{"formula": "IrTe3", "sg": "P21/c", "case": "gap: HSE06", "xc": "Meep, on r2SCAN+rVV10 with the gap of HSE06", "mask's difference in best focus between two pitches [nm]": 7.2, "contrast of the mask's dense lines [%]": 95.2}
{"formula": "CaNiGe2", "sg": "Cmcm", "xc": "phonons alone in r2SCAN, at 300 K", "mean free path of electrons at 300 K in r2SCAN [nm]": 6.4}
{"formula": "AgNO3", "sg": "R3c", "xc": "r2SCAN+rVV10", "volume [Å³/atom]": 12.0, "expt.": "AgNO3 (Pbca): volume 12.97 Å³/atom (diffraction)"}
{"formula": "Ir2Ga3", "sg": "Pbcn", "xc": "r2SCAN meta-GGA", "spin polarisation of the current, negative for the minority spin [%]": 0.00, "lowest plasma frequency of any direction [eV]": 2.09, "highest plasma frequency of any direction [eV]": 3.13, "resistivity times mean free path [10⁻¹⁶ Ω m²]": 28.7, "resistivity times mean free path, along the best axis [10⁻¹⁶ Ω m²]": 19.6, "resistivity times mean free path, along the worst axis [10⁻¹⁶ Ω m²]": 38.7}
{"formula": "β-gallium oxide", "sg": "C2/m", "xc": "HSE06 hybrid DFT", "lattice thermal conductivity along a at 300 K by the Boltzmann equation in HSE06 [W/(m K)]": 12.56, "lattice thermal conductivity along b at 300 K by the Boltzmann equation in HSE06 [W/(m K)]": 20.67, "lattice thermal conductivity along c at 300 K by the Boltzmann equation in HSE06 [W/(m K)]": 15.57, "free path beyond which half of the heat is carried at 300 K by the Boltzmann equation in HSE06 [nm]": 67.4, "mean lattice thermal conductivity with one isotope of each element at 300 K by the Boltzmann equation in HSE06 [W/(m K)]": 16.49, "share of the heat-carrying phonons' scattering that is by four-phonon collisions at 300 K by the Boltzmann equation in HSE06 [%]": 6.0, "expt.": "thermal conductivity 0.2 W/(cm K) (β), thermal conductivity 21 W/(m K) (β)"}
{"formula": "Ga5As5H5IBr4", "sg": "Cm", "case": "gap: HSE06, wavelength: 589, thickness: 500", "xc": "HSE06 (with r2SCAN's spin-orbit coupling added)", "calculated band gap with spin-orbit coupling [eV]": 1.48, "calculated excess of the least direct gap over the band gap with spin-orbit coupling [eV]": 0.00}
{"formula": "CaSmBi2", "sg": "R-3m", "xc": "DFT (PBEsol)", "energy of formation [eV/atom]": -0.80}
{"formula": "Sr2Pr2As3Br", "sg": "R-3m", "xc": "r2SCAN+rVV10", "shear modulus [GPa]": 32, "Young's modulus [GPa]": 79}
{"formula": "LuNi2CuZn2", "sg": "Cmmm", "xc": "DFT (PBEsol)", "resistivity at 300 K of a square wire 8 nm wide [μΩ cm]": 13.7}
{"formula": "InBO2", "sg": "R3c", "xc": "r2SCAN meta-GGA", "density [g/cm³]": 4.04, "energy above competing phases [meV/atom]": 149, "cohesive energy [eV/atom]": 5.43}
{"formula": "GdBiCr2O6", "sg": "Pmc21", "xc": "HSE06 hybrid DFT", "calculated least direct gap [eV]": 4.26, "calculated band gap with spin-orbit coupling [eV]": 3.90}
{"formula": "Pt2SnSiSe2", "sg": "R3", "case": "temperature: 900, bands: hse06, carriers: holes, doping: 19", "xc": "strained cells' stresses (r2SCAN+rVV10)", "longitudinal modulus, as AMSET was given it [GPa]": 229}
{"formula": "Ge3P5", "sg": "Cm", "case": "(10-1) surface", "xc": "r2SCAN meta-GGA", "remark": "may be polar", "surface energy [J/m2]": 0.23}
{"formula": "NaHfS2", "sg": "P63/mmc", "xc": "r2SCAN, from the Fermi surface", "mean plasma frequency in r2SCAN [eV]": 1.40}
{"formula": "MgCo2O4 (magnesium cobaltite)", "sg": "Fd-3m", "xc": "r2SCAN+U+rVV10", "shear modulus [GPa]": 85, "Young's modulus [GPa]": 225}
{"formula": "MgZr(BO3)2", "sg": "R-3", "xc": "DD-RSH-CAM with spin-orbit coupling", "calculated band gap [eV]": 8.02}
{"formula": "Na2CaSi4", "sg": "R-3m", "xc": "r2SCAN+rVV10", "shear modulus [GPa]": 19, "Young's modulus [GPa]": 47}
{"formula": "SnGeSi2", "sg": "Pna21", "xc": "Boltzmann equation in the hybrid HSE06", "share of the lattice thermal conductivity that is tunnelling between modes at 300 K by the Boltzmann equation in HSE06 [%]": 0.24, "ratio of the best direction's lattice thermal conductivity to the worst's at 300 K by the Boltzmann equation in HSE06": 1.08, "lattice thermal conductivity in its worst direction at 300 K by the Boltzmann equation in HSE06 [W/(m K)]": 26.75, "mean width of the phonons, as a share of their frequency, at 300 K by the Boltzmann equation in HSE06 [%]": 0.39, "mean lattice thermal conductivity in HSE06 at 300 K [W/(m K)]": 28.1}
{"formula": "SrGe2O5", "sg": "Cmce", "xc": "r2SCAN meta-GGA", "density [g/cm³]": 5.68, "energy above competing phases [meV/atom]": 19, "cohesive energy [eV/atom]": 5.21}
{"formula": "ScSb3Te6", "sg": "R-3m", "case": "(0001) face", "xc": "r2SCAN+D4", "ionization energy [eV]": 5.33}
{"formula": "Mo3C2", "sg": "C2/m", "xc": "phonons alone in r2SCAN, at 300 K", "mean free path of electrons at 300 K in r2SCAN [nm]": 1.5}
{"formula": "ScTcC2", "sg": "P63/mmc", "xc": "r2SCAN meta-GGA", "density [g/cm³]": 6.50, "cohesive energy [eV/atom]": 6.80, "states at Fermi level [per eV per atom]": 0.083}
{"formula": "Zn6Sn5Sb12", "sg": "I-43m", "xc": "HSE06 hybrid DFT", "calculated band gap [eV]": 0.42}
{"formula": "RaPrCuS3", "sg": "Pnma", "xc": "r2SCAN+rVV10", "bulk modulus [GPa]": 50}